Calculated properties

- N2NbTa (P-6, No. 174): DFT (PBEsol) E_form -1.37 eV atom⁻¹
- Bi2MgO6Ti (R-3, No. 148): GW (G0W0 from PBE) calculated minimum vertical band gap 3.742 eV
- TiSiC2 (R3m): DFT (r2SCAN) c33 386.3 GPa, c44 35.56 GPa, Voigt-Reuss-Hill Poisson ratio ν_VRH 0.322
- B5GaN6 (P-62m, No. 189): SCAN hole effective mass mh* harmonically averaged over directions 0.934 m₀
- O8Ti3Zr (P-4m2, No. 115), -1.2% equibiaxial strain in (001): rigid-ion Morse (force field) strain energy per atom 3.857 meV atom⁻¹, ⟨σ∥⟩ (tension positive) -4.237 GPa
- ClLi4N (P-6m2, No. 187): rev-vdW-DF2 calculated band gap 1.00 eV
- NaCl-type barium monotelluride: SevenNet-0 (machine-learned potential) c11 45.89 GPa, c12 11.27 GPa, c44 -0.59 GPa
- AlInNSb (R3m, No. 160): DFT (PBEsol) E_form -0.01 eV atom⁻¹
- lead zirconium oxide (PbZrO3) (Pnma, No. 62), uniaxially strained by +3% along [010], zero transverse strain: DFT (PBEsol) effective mass of electrons 0.40 m₀
- InSSbTe2 (Pm, No. 6), same cell size and shape as BiSbSTe2: DFT (PBEsol) (remark: doubtful: the gap is so narrow that the bands may be inverted) effective mass of electrons 0.29 m₀
- ScRe6Ge6 (P6/mmm), on the lattice of ScMn6Ge6: DFT (PBE) DOS within ~0.4 eV of EF 0.650 states/eV per atom
- OSe5Sr2Zr2 (Amm2, No. 38), under 1.5 GPa pressure: SevenNet-l3i5+D3(BJ) (machine-learned potential) mean atomic volume 24.4 Å^3/atom
- rock-salt TiN (Fm-3m), -1.5% biaxial strain in the (001) plane: DFT (PBE) density ρ 5.495 g/cc, average nearest-neighbor distance ⟨dNN⟩ 2.092 angstrom, smallest first-neighbour distance of titanium 2.092 angstrom, maximum distance from Ti to its first-shell neighbors 2.137 angstrom, strain component in the direction normal to (001) 0.605 % [measured: unstrained TiN (Fm-3m): density 5.39 g/cm³]
- Cd3SeTe2 (Imm2, No. 44): PET-MAD-S 1.6 (machine-learned potential) E_form -0.64 eV atom⁻¹
- GePdPt3Si (Pmma, No. 51): DFT (PBE) E_form -0.37 eV atom⁻¹
- AgNaO (P4/mmm, No. 123): DFT (PBEsol) c44 20.26 GPa, Voigt-Reuss-Hill Poisson ratio ν_VRH 0.266, longitudinal sound velocity vl (polycrystalline) 4.491 km s⁻¹, transverse sound velocity vt of the polycrystalline aggregate 2.537 km s⁻¹, θD from elastic constants 337.2 K
- CoCuOSe (R3m, No. 160): DFT (PBEsol) E_form -0.38 eV atom⁻¹
- GeO8Sn3 (C2/m, No. 12), uniaxial strain ε = -4.5% along [100]: DFT (PBE) strain energy per atom 9.558 meV atom⁻¹, axial stress under uniaxial loading (tensile positive) -5.500 GPa
- Se2SrZn (P3m1, No. 156), under 0.5 GPa pressure: DFT (PBE) effective mass of electrons 0.13 m₀
- MgSe2Zn (Cm, No. 8): MACE-MPA-0 (machine-learned potential) (remark: without LO-TO splitting) maximum zone-center phonon frequency (no LO-TO splitting) 264 cm⁻¹
- Lu2NbO8Ta (C2, No. 5): MACE-MPA-0 (machine-learned potential) bulk modulus K 159 GPa
- AlO7ScSi2 (C2, No. 5): hybrid DFT (HSE06) calculated band gap 6.52 eV
- CoGe2HoTb (C2/m, No. 12): DFT (PBE) mean atomic volume 19.8 Å^3/atom
- cobalt metal (Co) (Fm-3m, No. 225): RPBE c12 153.9 GPa, c44 131.9 GPa, highest spin magnetic moment among all atomic sites 1.801 Bohr magnetons, Voigt-Reuss-Hill Poisson ratio ν_VRH 0.290, longitudinal sound velocity vl (polycrystalline) 6.022 km s⁻¹, transverse sound velocity vt of the polycrystalline aggregate 3.275 km s⁻¹ [measured: C12 160 GPa (298 K), C44 92 GPa (298 K), Poisson's ratio 0.337 (β (fcc), 298 K); Co (cubic close-packed (fcc), nanocrystalline, Fm-3m): ordered moment 1.8 μB (film, 21.6 nm, for Co, 300 K, SQUID magnetometry); Co (fcc + hcp): transverse speed of sound 2.98 km/s (polycrystal, cast, mixed 33% fcc and 67% hcp); Co (hcp, P63/mmc): longitudinal speed of sound 5798 m/s (polycrystal)]